Task: estimate the DFT-r2SCAN result for the (11-28) surface of GdZnGe [P63/mmc].
Answer: surface energy 1.28 J/m²

Q: What does DFT-r2SCAN give for PrPdHg [P-62m]?
A: The volume is 23.2 Å³ per atom.

Task: estimate the DFT-r2SCAN result for Zn5TeSe4 [I-4m2].
Answer: density 5.37 g/cm³, energy above competing phases 15 meV/atom and cohesive energy 2.75 eV/atom

Q: What does r2SCAN+rVV10 give for Nb3S4 [P63/m]?
A: The magnetic moment is 0.00 μB per atom.

Task: estimate the PET-MAD result for the (11-20) surface of MgZn4O5 [P3m1].
Answer: adsorption energy of whole NH3 by a learned potential, which relaxed the structures -1.49 eV

Q: What does DFT-HSE06 give for Ba2ZnN2 [I4/mmm]?
A: The complexity factor of the electrons in HSE06 is 2.6, the electron mass in HSE06, in the lightest direction is 0.36 mₑ, the electron mass in HSE06, in the heaviest direction is 1.05 mₑ, the least vertical distance from the electrons' band to the next, near its edge, in HSE06 is 1.33 eV, the assured complexity factor of the electrons in HSE06 is 2.6 and the assured density-of-states mass of the electrons in HSE06 is 1.22 mₑ.

Task: estimate the RPBE result for the (11-20) surface of PdAuIn2 [P-3m1].
Answer: work function 4.02 eV

Q: What does DFT-r2SCAN give for the Zr6ZnO(1-11) surface [P-1]?
A: The work function is 3.67 eV.

Q: What does r2SCAN+rVV10 give for Ag3BiTe4 [P-1]?
A: The formation energy is -0.09 eV per atom.

Q: What does DFT-r2SCAN give for Zr5Sn3N [P6_3/mcm]?
A: The density is 7.67 g/cm³, the energy above competing phases is -14 meV/atom, the cohesive energy is 5.73 eV/atom and the states at Fermi level is 0.50 per eV per atom.

Q: What does revTPSS give for Ti7W8 [P4_2/mnm]?
A: The magnetic moment is 0.00 μB per atom.

Q: What does r2SCAN+rVV10 give for the Cu2ZnSiTeS3(100) surface [P1]?
A: The surface energy is 0.56 J/m².

Task: estimate the DFT-r2SCAN result for NaRe3As2 [C2/m].
Answer: density 10.95 g/cm³, energy above competing phases -11 meV/atom, cohesive energy 5.12 eV/atom and states at Fermi level 0.32 per eV per atom

Q: What does r2SCANh give for Hg3ZnSe4 [I-42m]?
A: The magnetic moment is 0.00 μB per atom.

Task: estimate the r2SCAN+rVV10 result for the rhombohedral CdSnO3(0001) surface.
Answer: semilocal electron affinity 4.67 eV and semilocal ionisation energy 6.46 eV

Task: estimate the DFT-r2SCAN result for Ba2TaO5 [Pnma] (remark: the magnetic order is undecided).
Answer: largest atomic moment 0.59 μB, magnetisation 0.09 T and lead of parallel spins over the best other order 0.0 meV per magnetic atom

Q: What does HSE06 with spin-orbit coupling give for PtBiSb [P2_13]?
A: The calculated band gap is 0.00 eV.

Q: What does DFT-r2SCAN give for NaFe2As2 [I4/mmm]?
A: The formation energy is -0.30 eV per atom.

Task: estimate the r2SCANh result for LaBi3Ni4O12 [P1].
Answer: calculated band gap 1.56 eV

Q: What does DFT-r2SCAN give for Ni2V2O7 [P2_1/c]?
A: The density is 4.48 g/cm³, the energy above competing phases is -6 meV/atom and the cohesive energy is 5.59 eV/atom.

Task: estimate the HSEsol result for Tl7CuSn8P8S32 [P1].
Answer: calculated band gap 2.10 eV

Task: estimate the RPBE result for the orthorhombic Ni2Si(210) surface.
Answer: adsorption energy of H by RPBE -0.42 eV, adsorption energy of CO by RPBE -1.247 eV and adsorption energy of H less that of CO by RPBE 0.83 eV

Q: What does DFT-HSE06 give for Be2Ge2AsP3 [C2]?
A: The calculated least direct gap is 1.79 eV and the calculated band gap with spin-orbit coupling is 1.42 eV.

Task: estimate the DFT-r2SCAN result for Nb3Sb [I-42m].
Answer: volume 19.2 Å³ per atom
As measured, Nb3Sb (Pm-3n) has a volume of 18.24 Å³/atom (diffraction).